DFT results

DFT (PBEsol) run on L10 GaMn(101) surface, t_film = 13.1 Å finished: vacuum work function = 4.48 eV
DFT (PBEsol) run on tetragonal IS4Ti2Y(101) surface in P4/mmm, t_film = 4.1 Å finished: vacuum work function = 4.62 eV
DFT-LDA run on Li5In4, (0001) film, about 9 Å thick ({111} on the underlying cubic axes), with Na for the outermost Li finished: vacuum work function = 2.43 eV
DFT (PBE) run on tetragonal CaFe2P2 (calcium iron phosphide) in I4/mmm, (101) slab, t_film = 7.1 Å (remark: doubtful) finished: vacuum work function = 4.64 eV
rVV10 run on rutile-type molybdenum dioxide(001) surface, t_film = 6.7 Å finished: vacuum work function = 4.33 eV [expt.: MoO2 (monoclinic distorted rutile, P21/c): work function = 5.15 eV (VLEED)]
DFT (PBE) run on Sr2N in R-3m, (11-20) surface, 3.8 Å film finished: vacuum work function = 1.56 eV
DFT (PBEsol) run on orthorhombic RuIr3O8 (ruthenium iridium oxide) in Cmmm, (010) slab, t_film = 9.5 Å finished: vacuum work function = 5.80 eV
DFT (PBEsol) run on orthorhombic AsNbPTa(010) surface in Imm2, t_film = 6.8 Å finished: vacuum work function = 4.73 eV
DFT (PBEsol) run on hexagonal TaGe2 (tantalum digermanide) in P6222, (0001) slab, t_film = 6.7 Å finished: vacuum work function = 4.37 eV
r2SCAN meta-GGA run on intermetallic TiMo, (010) slab, approximately 12 Å thick, {110} in cubic notation finished: vacuum work function = 4.64 eV
DFT (PBE) run on orthorhombic AsPTa2(100) surface in Imm2, t_film = 8.4 Å finished: vacuum work function = 4.74 eV
DFT (PBE) run on MoSiC2 in P3m1, (11-20) surface, 7.8 Å film finished: vacuum work function = 4.56 eV
DFT (PBE) run on LaAu, (110) film, about 10 Å thick, with Sc for the outermost La finished: vacuum work function = 3.08 eV
BLYP run on ZrVS4 (zirconium vanadium sulfide), nanosheet finished: vacuum work function = 5.64 eV
DFT (PBE) run on rhombohedral CoGeNiSi3(11-20) surface in R3m, t_film = 3.9 Å finished: vacuum work function = 4.59 eV
DFT (PBEsol) run on δ-tungsten mononitride(11-20) surface, t_film = 4.3 Å finished: vacuum work function = 4.48 eV [expt.: WN (phase not stated): work function = 5 eV (capacitor top electrode material)]
DFT (PBEsol) run on rock-salt HfN in Fm-3m, (001) surface, 13.5 Å film finished: vacuum work function = 2.34 eV [expt.: HfN (Fm-3m): work function = 3.7 eV]
DFT (PBE) run on anti-CdI2-type Ti2O in P-3m1, (11-20) surface, 5.9 Å film finished: vacuum work function = 3.12 eV
DFT (PBEsol) run on bcc indium(001) surface, t_film = 5.6 Å finished: vacuum work function = 4.21 eV [expt.: In (I4/mmm): work function = 4.12 eV]
rev-vdW-DF2 run on monoclinic MnPS3 (manganese phosphorus trisulfide) in C2/m, nanosheet, thickness of 2 layers (remark: not the ground state) finished: vacuum work function = 5.42 eV [expt.: MnPS3 (layered MPS3 structure, C2/m): work function = 5.45 eV (few layers, 13 layers, (001) face, ARPES secondary electron cutoff)]
DFT (PBE) run on ZrNi, (001) film, about 8 Å thick, with Si for the outermost Ni finished: vacuum work function = 3.91 eV
r2SCAN meta-GGA run on tetragonal LaIrP (lanthanum iridium phosphide) in I41md, (110) slab, t_film = 4.4 Å finished: vacuum work function = 2.83 eV
PBE+D3 run on Ga2SeTe, neutral point defect V_{Ga} (next to 1 Ga and 3 Se) in a sheet, simulation box of 64 atoms (remark: doubtful) finished: vacuum work function = 5.47 eV
r2SCAN meta-GGA run on beta1-NiZn in P4/mmm, (110) surface, 3.8 Å film finished: vacuum work function = 4.46 eV